L12 TaCo3 by r2SCAN → volume 11.8 Å³/atom [expt.: volume 12.36 Å³/atom (diffraction)]
zincblende Si0.5Ge0.5 (space group F-43m), biaxial ε∥ = -0.5%, (001) plane by PBEsol → electron effective mass 0.26 m_e
B2 ScCu (space group Pm-3m) by SCAN → bulk modulus 106 GPa
HfNiGe (space group F-43m) by PBE → electron effective mass 0.64 m_e
cubic TiSiO4 (space group F-43m) by LDA → lowest optical phonon at the zone centre (negative if imaginary) 15.12 cm⁻¹
tetragonal ordered Hf0.5Ti0.5B (space group P4/mmm) by r2SCAN (remark: without LO-TO splitting) → highest zone-center phonon 624 cm-1
Os (space group P63/mmc) by PBEsol → volume 13.9 Å³/atom [expt.: volume 13.99 Å³/atom (diffraction)]
tetragonal ordered Ga0.5Al0.5P (space group P-4m2), biaxial ε∥ = -2%, (001) plane by PBEsol → bulk modulus 94 GPa